DFT results

- plattnerite (lead dioxide), +1% equibiaxial strain in (110): HSE06 calculated smallest direct gap 0.313 eV, energy relative to the unstrained cell 3.509 meV/atom, mean in-plane stress, positive in tension 3.963 GPa
- Ca2PH in P-3m1, No. 164: SCAN+rVV10 calculated smallest direct gap 1.227 eV
- Cs2MgPbTe4 in I-42m, No. 121: DD-r2SCANH calculated smallest direct gap 1.812 eV
- tellurobismuthite (bismuth telluride), uniaxial strain ∥ [1-100]: -3.6%: HISS calculated smallest direct gap 0.967 eV [experiment: unstrained Bi2Te3 (R-3m): smallest direct gap 0.18 eV]
- CdZn2SSe2 in Cm, No. 8, uniaxial ε_[100] = +3%, ε⊥ = 0: DD-r2SCANH calculated smallest direct gap 2.338 eV
- LaCN2F in Cmcm, No. 63: r2SCAN calculated smallest direct gap 3.132 eV
- ordered Mg0.75Zn0.25O in P-6m2, No. 187, uniaxial strain ∥ [11-20]: +2%: HSE06 calculated smallest direct gap 4.479 eV
- Ge2SSeTe2 in C2, on the lattice of Sn2SSeTe2: B1WC calculated smallest direct gap 1.199 eV
- YTeH in P-6m2, No. 187, uniaxial strain ∥ [0001]: -3.6%: DD-RSH-CAM calculated smallest direct gap 2.039 eV
- γ-tellurium dioxide: HSE06 calculated smallest direct gap 4.470 eV [experiment: TeO2 (alpha-TeO2 (paratellurite), P41212): smallest direct gap 3.79 eV (powder, diffuse reflectance spectroscopy)]
- PtN2 in Pa-3, -1.5% uniaxial strain along [001]: LMBJ calculated smallest direct gap 2.032 eV
- CdAl4As4S in R3m, No. 160, +1% equibiaxial strain in (10-10): MVS calculated smallest direct gap 2.545 eV
- kesterite-type CZTS, uniaxial strain ∥ [001]: -4.5%: B1WC calculated smallest direct gap 1.162 eV
- YAgS2 in P2/m, No. 10: PBEsol calculated smallest direct gap 1.957 eV
- HfThCl8 in I-4m2, No. 119: HSE06 calculated smallest direct gap 4.698 eV
- zinc-blende aluminum nitride, uniaxial strain ∥ [111]: -0.5%: sX-LDA calculated smallest direct gap 5.165 eV [experiment: AlN (F-43m): smallest direct gap 5.93 eV (film, spectroscopic ellipsometry)]
- Ga2AlP3 in I-4m2, +1.5% biaxial strain in the (001) plane: DSH calculated smallest direct gap 2.398 eV
- InAlPAs in R3m, No. 160: r2SCAN calculated smallest direct gap 1.664 eV
- Cu2Ga2STe3 in C2, No. 5: PBEsol calculated smallest direct gap 0.406 eV
- GaBNAs in P-6m2, No. 187, biaxially strained by +1% in the (0001) plane, cell otherwise fixed: rMGGAC calculated smallest direct gap 0.718 eV
- ordered Sc0.2Ga0.8N in I-4m2, No. 119: HSE06 calculated smallest direct gap 3.233 eV
- Sn4F4I3Br in Cm, No. 8: r2SCAN+rVV10+SOC calculated smallest direct gap 2.118 eV
- BeHg2Te3 in P3m1, No. 156: HISS+SOC calculated smallest direct gap 0.640 eV
- NaAlPH in P63mc, No. 186: r2SCAN0 calculated smallest direct gap 4.727 eV
- stannite copper zinc germanium sulfide in I-42m, No. 121, uniaxial strain ∥ [001]: +2.4%: HSE06 calculated smallest direct gap 1.702 eV, energy relative to the unstrained cell 2.078 meV/atom, uniaxial stress, positive in tension 1.500 GPa [experiment: unstrained Cu2ZnGeS4 (stannite, I-42m): band gap 2.25 eV (300 K, direct)]
- CGe2Si5 in I-42m, No. 121: HSE06 calculated smallest direct gap 0.853 eV
- Ba3SrGe2Se8 in Pm, No. 6: B3LYP calculated smallest direct gap 2.798 eV
- MgAg2SnTe4 in I-4, -2.4% uniaxial strain along [100]: PBE0 calculated smallest direct gap 1.734 eV
- Ba4Zn2Sb3P in Cm, on the lattice of Ba4Zn2As3P: PBEsol0 calculated smallest direct gap 1.405 eV
- Ba2ZrTiO6 in Fm-3m, -1.5% uniaxial strain along [111]: r2SCAN calculated smallest direct gap 2.753 eV
- ordered AlP0.5As0.5 in P-4m2, No. 115, uniaxial strain ∥ [001]: +2.4%: HSE06 calculated smallest direct gap 2.215 eV
- LiKSO4 in I-4: PBEsol calculated smallest direct gap 5.469 eV